- Rh₄MgGe₆ (I4̄2m), (001) surface, slab thickness = 4.5 Å: DFT-HSE06 (remark: doubtful) near-Fermi-level density of states (DOS, window half-width ≈ 0.2 eV) 0.409 states/eV per atom
- beta-silver aluminum oxide, Br replacing O (2-fold site), 1/16 substitution: DFT-HSE06 calculated max. energy gap near E_F 1.959 eV, calculated HOMO-LUMO gap 0.000 eV [expt.: AgAlO2 (Pna21): optical gap = 2.95 eV (at an unstated temperature, on a powder)]
- CdHg2S2Se (C2), neutral Cd interstitial, 24-atom cell, from the pure elements: r2SCAN+D3(BJ) energy of formation 1.24 eV
- ordered AlP₀.₇₅As₀.₂₅ (Amm2), neutral P interstitial, 32-atom supercell, elemental reference states: r2SCAN+D4 (remark: doubtful: it includes the strain energy of another functional's geometry) energy of formation 3.60 eV
- D022 niobium trialuminide (I4/mmm), Pd replacing Nb, 1/9 substitution: WC (remark: doubtful: it includes the strain energy of another functional's geometry) substitutional energy 0.75 eV
- AlCu₂Eu (C2/m): HISS magnetic moment 1.86 Bohr magnetons per atom
- SnPbCa₂O₆, slab cut parallel to the (010) plane, film thickness ~12 Å, plane indexed on the ordered lattice, Se replacing the outermost O atoms: vdW-DF2 calculated lowest direct band-gap energy E_dir 0.640 eV
- Ni₃PdZr₃As₄ (Pm), neutral Pd-on-Ni antisite (11-fold site), 33-atom supercell, elemental reference states: TM (remark: doubtful: it includes the strain energy of another functional's geometry) energy of formation -0.12 eV
- MgAg2GeS4 (I-4), (100) surface, 5.6 Å film: r2SCAN+rVV10 ionisation energy 5.95 eV
- Ta₂O₅ (tantalum(V) oxide) (Cmmm), neutral Li interstitial defect, supercell size: 28 atoms: DFT-r2SCAN calculated max. energy gap near E_F 2.778 eV, calculated HOMO-LUMO gap 0.000 eV [expt.: undoped Ta2O5 (phase not stated): band gap = 4.2 eV (300 K)]
- Y3PdCu2 (P4/mmm), (110) surface, 4.9 Å film: mBEEF work function 3.08 eV
- VNCl₄ (P1̄), neutral missing N atom, supercell size: 36 atoms: vdW-DF2 (remark: doubtful) calculated max. energy gap near E_F 0.563 eV
- Co₂EuP₂ (I4/mmm), (100) surface, slab thickness = 7.6 Å: DFT-r2SCAN surface energy γ 1.45 J m⁻²
- ReSTe (F4̄3m): AM05 calculated HOMO-LUMO gap 0.024 eV
- Zr2TaMoC4 (P1), Sc substituting for Ta, 1 in 4: BLYP near-Fermi-level density of states (DOS, window half-width ≈ 0.4 eV) 0.369 states/eV per atom
- SrAlInGe2O8 (P3): DFT-r2SCAN V/N 15.7 Å^3/atom